First-principles data

| Crystal | Space group | System | measured | Theory | Remark | Result |
|---|---|---|---|---|---|---|
| AgAlSnTeS3 | P1 | - | - | DFT-r2SCAN | - | total (electronic + ionic) dielectric constant 9.5 |
| Zr3S4Se2 | P31m | - | - | HSE06+D3 | - | mass density 4.277 g cm⁻³; mean nearest-neighbour distance 2.582 Å; lattice constant a 6.401 Å; unit-cell parameter c 6.126 Å; average nearest-neighbor distance around Zr (CN = 6) 2.598 Å |
| Ta8MnMo | P-1 | - | - | DFT-PBEsol | - | electronic DOS in a window of about ±0.2 eV centered on the Fermi energy 0.917 states/eV per atom |
| Fe5Si | Cmmm | - | - | PET-OMat-S (machine-learned potential) | - | bulk modulus B0 147 GPa |
| ordered BeS0.2Te0.8 | Imm2 | - | - | DFT-PBEsol | - | min. optical phonon freq. at Γ (imag. as negative) 68.78 cm^-1; average ε∞ 7.287; orientationally averaged refractive index in the long-wavelength limit 2.699 |
| NaZn2AlTe4 | I-42m | - | - | DFT-PBEsol | - | electron band mass 0.13 mₑ |
| CaMgTi4O8 | Amm2 | - | - | DFT-HSE06 | - | V/N 10.2 Å³ per atom |
| ordered BaZr0.5Hf0.5O3 | P4/mmm | - | - | DFT-r2SCAN | - | V/N 14.7 Å³ per atom |
| B3AlP3As | Amm2 | - | - | SevenNet-0 (machine-learned potential) | - | Debye temperature from elastic constants 459.0 K |
| Ba2Cu2STeSe | Cm | biaxially strained by +2% in the (001) plane | - | DFT-r2SCAN | - | strain energy Es 4.137 meV atom⁻¹; mean in-plane stress (negative in compression) 1.215 GPa |
| GeTe2 | P-3m1 | on the lattice of SiTe2 | - | DFT-HSE06 | - | electronic DOS in a window of about ±0.2 eV centered on the Fermi energy 0.466 states/eV per atom; average vF 6.955 10⁵ m/s |
| LaCu2Si | R-3m | - | - | DFT-HSE06 | - | V/N 18.8 Å³ per atom |
| Al6PAs3Sb2 | P-4m2 | - | - | TM | - | calculated minimum vertical band gap 0.889 eV |
| NiPtAl2 | P4/mmm | +1.6% uniaxial deformation along [001] | - | DFT-r2SCAN | without LO-TO splitting | highest phonon wavenumber at q = 0 (without LO–TO splitting) 345 cm^-1 |
| CsMgAgS2 | Cmme | +3% biaxial strain in the (010) plane | - | DFT-HSE06 | - | calculated minimum vertical band gap 3.386 eV; strain energy Es 6.897 meV atom⁻¹; mean in-plane stress (negative in compression) 1.239 GPa |
| MnFePt4Ni4 | P2/m | - | - | DFT-r2SCAN | not the ground state | average nearest-neighbor distance around Fe (CN = 12) 2.566 Å; average nearest-neighbor distance around Mn (CN = 12) 2.592 Å |
| ordered SrSe1.5S1.5 | P1 | - | - | PET-MAD-S 1.6 (machine-learned potential) | - | GH 11.00 GPa; Hill-averaged Young's modulus 29.71 GPa; highest Gamma-point phonon wavenumber of the calculated cell 372.2 cm^-1; alloy formation enthalpy from the Pc parent compounds SrSe3 and SrS3 4.539 meV atom⁻¹; VRH Poisson's ratio 0.351; polycrystalline longitudinal sound velocity 3.488 km/s |
| NiPdSi4 | P4/mmm | - | - | DFT (LDA) | - | electronic DOS in a window of about ±0.4 eV centered on the Fermi energy 0.302 states/eV per atom |
| Pt2ZnCu5 | I4/mmm | - | - | HSE12 | - | V/N 13.0 Å³ per atom |
| magnesium aluminate spinel | - | - | formation enthalpy = -2299 kJ/mol (298 K, NIST-JANAF thermochemical tables) | DFT-HSE06 | doubtful: it includes the strain energy of another functional's geometry | formation enthalpy -3.15 eV per atom |
| Cu2SiS3 | Cmc2_1 | +2% strain along [100], no Poisson relaxation | - | SG4 | - | strain energy Es 2.696 meV atom⁻¹; uniaxial stress (tension positive) 2.751 GPa |
| AgGaGeO4 | I-4 | - | - | DFT-PBEsol | - | GH 21.10 GPa; Hill-averaged Young's modulus 57.75 GPa; stiffness matrix element C11 104.1 GPa; stiffness matrix element C12 59.82 GPa; stiffness matrix element C13 64.23 GPa |
| Li5Cu | P4/mmm | in the Ag5Cu lattice | - | DFT-r2SCAN | without LO-TO splitting | highest phonon wavenumber at q = 0 (without LO–TO splitting) 386 cm^-1 |
| SnPtMo2S8 | P-6m2 | - | - | rVV10 | - | electronic DOS in a window of about ±0.4 eV centered on the Fermi energy 0.306 states/eV per atom |
| BaLuO6I | P312 | +1% biaxial strain in the (0001) plane | - | BLYP | - | V/N 18.1 Å³ per atom |
| NiGe (nickel germanide) | Pmmn | in the NiSi lattice | - | DFT-PBEsol | - | min. optical phonon freq. at Γ (imag. as negative) 146.2 cm^-1 |
| Ge2Si5C | Pmm2 | - | - | DFT (LDA) | - | electronic DOS in a window of about ±0.2 eV centered on the Fermi energy 0.056 states/eV per atom |
| KLaTi2O6 | P4/mmm | - | - | SCAN | doubtful: it includes the strain energy of another functional's geometry | formation enthalpy -3.43 eV per atom |
| Ti3WAl2 | P4/mmm | - | - | vdW-DF-C09 | - | V/N 16.0 Å³ per atom |
| Sr2BiSbO6 | R-3 | pressurized to 2 GPa | - | DFT-r2SCAN | - | V/N 14.6 Å³ per atom |
| ScRhPtIn | I-4m2 | - | - | PET-OMat-S (machine-learned potential) | - | V/N 17.2 Å³ per atom |
| Li2Ca2BrCl5 | P1 | - | - | r2SCAN+rVV10 | - | V/N 23.6 Å³ per atom |